In experiments on Ba5Nb4O15 (P-3m1), the band gap is 3.78 eV (powder, diffuse reflectance). G0W0 from HSE06 gives Ba₅Nb₄O₁₅ [P-3m1, trigonal] (on the r2SCAN structure) a calculated band gap of 4.8 eV.

When Cs2AgBiBr6 (Fm-3m) is measured, the band gap is 2.3 eV (cubic double perovskite, powder, UV-Vis absorption). r²SCAN+D3 gives Cs2AgBiBr6 [Fm-3m] a calculated band gap of 1.6 eV.

As measured, Y3Sc2Al3O12 (Ia-3d) has a band gap of 6.0 eV (garnet, 298 K). r²SCAN0 gives YSAG (yttrium scandium aluminum garnet) (on the r2SCAN structure) a calculated band gap of 7.2 eV.

In the lab, Ga2Sn2S5 (orthorhombic) shows a band gap of 2.14 eV. B3LYP gives Ga₂Sn₂S₅ [Pna2₁, orthorhombic] a calculated band gap of 3.0 eV.

When CuGaSe2 (I-42d) is measured, the band gap is 1.7 eV (chalcopyrite, 298 K). PBE0 predicts that chalcopyrite copper gallium selenide [I-42d, tetragonal] has a calculated band gap of 2.0 eV.

In experiments on Li2O (Fm-3m), the band gap is 8.0 eV. B3LYP gives lithia (Li₂O) [Fm-3m, cubic] (on the r2SCAN structure) a calculated band gap of 7.2 eV.

In experiments on Cu3VS4 (P-43m), the band gap is 1.55 eV (powder, optical spectroscopy). HISS predicts that sulvanite Cu3VS4 [P-43m] (on the r2SCAN structure) has a calculated band gap of 2.4 eV.

In the lab, Ba5Ta4O15 (P-3m1) shows an optical gap of 3.97 eV (hexagonal layered perovskite, powder, 298 K, UV-vis diffuse reflectance). QSGW predicts that Ba₅Ta₄O₁₅ [P-3m1, trigonal] (on the r2SCAN structure) has a calculated band gap of 6.1 eV.